crystal & space group & case & observed & method & remark & result \\
\hline
Chevrel-phase MgMo$_3$Se$_4$ & P$\bar{1}$ & - & - & r2SCAN & - & mass density 6.38 g/cm³; signed distance to the hull of all other phases (positive above) 18 meV per atom; cohesion energy 4.36 eV/atom \\
LaAlTeO6 & P-31c & - & - & r2SCAN & - & G 66 GPa; Young modulus 173 GPa \\
Nb$_4$Ru$_5$Sn$_4$ & P$\bar{4}$3m & - & - & r2SCAN & - & G 57 GPa; Young modulus 155 GPa \\
Ti$_4$VN$_5$ & Immm & - & - & r2SCAN & - & G 195 GPa; Young modulus 477 GPa \\
NbTe2 & R-3c & - & NbTe2 (hexagonal): density 7.62 g/cm³ & r²SCAN+D4 & - & mass density 6.66 g/cm³; signed distance to the hull of all other phases (positive above) 29 meV per atom; DOS at E$_F$ 0.25 per eV per atom \\
ordered Mg$_{0.3}$Zn$_{0.7}$F$_2$ & Cmmm & (111) facet & - & r2SCAN & - & surface energy per unit area 0.8 J m-2 \\
Zn$_{23}$Cr$_7$TiSnN$_{32}$ & Cm & - & - & r2SCAN & - & magnetic moment 0.0 μ_B/atom \\
Cd$_9$In$_{14}$GeS$_{32}$ & C2/m & - & - & HSE06 & - & computed E$_{gap}$ with SO coupling 1.63 eV \\
CaHfGeO$_5$ & C2/c & - & - & r2SCAN & - & E$_{form}$ -3.0 eV/atom \\
InSbF$_6$ & R$\bar{3}$ & - & - & r²SCAN+rVV10 & - & V/N 15 Å^3/atom \\
NaCu3S2 & R32 & no spin & - & r²SCAN+rVV10 & - & V/N 17 Å^3/atom \\
YRu$_2$Si$_2$ & I4/mmm & (001) facet & - & r2SCAN & - & work function 2.4 eV \\
Os$_5$Ga$_2$Si$_6$ & I4$_1$22 & (105) facet & - & r²SCAN+rVV10 & perhaps lowered by a distortion & surface energy per unit area 2.2 J m-2 \\
PtSbI & Pmmn & (001) facet & - & r²SCAN+D3 & - & work function 5.3 eV \\
MgMnAl$_2$ & P4/nmm & (001) facet, sites: 1 & - & RPA, on RPBE's structures & - & RPA adsorption energy of H -0.04 eV; RPA adsorption energy of N -1.92 eV; RPA adsorption energy difference ΔE_H* − ΔE_N* 1.87 eV \\
Sm$_6$Ge$_2$OsS$_{14}$ & P3 & - & - & r2SCAN & - & V/N 22 Å^3/atom \\
Al$_4$SnO$_8$ & C2/m & - & - & r2SCAN & - & V/N 10 Å^3/atom \\
Zr12C8S5 & R3m & compare: mixture & - & BEEF-vdW against the same mixture relaxed again & - & formation energy from competing phases (BEEF-vdW) 71 meV per atom \\
Ba$_{15}$LaAcSn$_{15}$O$_{48}$ & P1 & - & - & B3LYP & - & V/N 15 Å^3/atom \\
BeAu$_2$O$_3$(OH)F & P2$_1$/m & - & - & r²SCAN+rVV10 & - & mass density 7.41 g/cm³; signed distance to the hull of all other phases (positive above) 51 meV per atom; cohesion energy 4.06 eV/atom \\
half-Heusler lithium zinc nitride & - & - & volume 9.67 Å³/atom (diffraction) & r2SCAN & - & V/N 10 Å^3/atom \\
PdSiO$_3$ & R$\bar{3}$ & (10$\bar{1}$1) facet, on: cation & - & r2SCAN & - & cation-site H$_2$O adsorption energy -1.35 eV; cation-site NH$_3$ adsorption energy -1.90 eV; H$_2$O adsorption energy minus NH$_3$ adsorption energy on a metal/metalloid cation 0.55 eV \\
NbMoN$_3$ & Cmcm & - & - & r2SCAN & the magnetic order is undecided & magnetic moment 0.0 μ_B/atom \\
BaMg$_2$N$_2$ & P$\bar{3}$m1 & - & - & r²SCAN+rVV10 & - & G 64 GPa; Young modulus 157 GPa \\